{"formula": "silver lutetium sulfide AgLuS₂", "sg": "#14", "xc": "r²SCAN", "theoretical Eg (direct) [eV]": 1.87}
{"formula": "ordered Au₂Se₀.₅S₀.₅", "sg": "#99", "xc": "r2SCAN+D4", "magnetic moment [μ_B/atom]": 0.00}
{"formula": "CoVSiO₅", "sg": "#9", "case": "element: V", "xc": "PBEsol+U+V", "average U value from linear response theory [eV]": 6.43, "average intersite interaction V with the ligands from linear-response theory [eV]": 1.23, "d-projected weight at the valence-band maximum (VBM) within PBEsol+U+V [%]": 16}
{"formula": "half-Heusler HfIrSb", "xc": "r²SCAN", "ΔHf [eV atom⁻¹]": -1.04}
{"formula": "RbB₃O₅ (rubidium triborate)", "sg": "#43", "xc": "GGA-PBE", "magnetic moment [μ_B/atom]": 0.00}
{"formula": "gallium antimonide-I", "xc": "HSE", "theoretical Eg (direct) [eV]": 0.77, "experiment": "band gap 0.75 eV (zincblende, 300 K, direct)"}
{"formula": "SrCd2", "sg": "Imma", "xc": "r²SCAN", "average volume per atom [Å³ per atom]": 29.0, "experiment": "volume 28.46 Å³/atom (diffraction)"}
{"formula": "Ba₃Al₇ intermetallic", "sg": "#63", "xc": "r²SCAN", "ΔHf [eV atom⁻¹]": -0.25}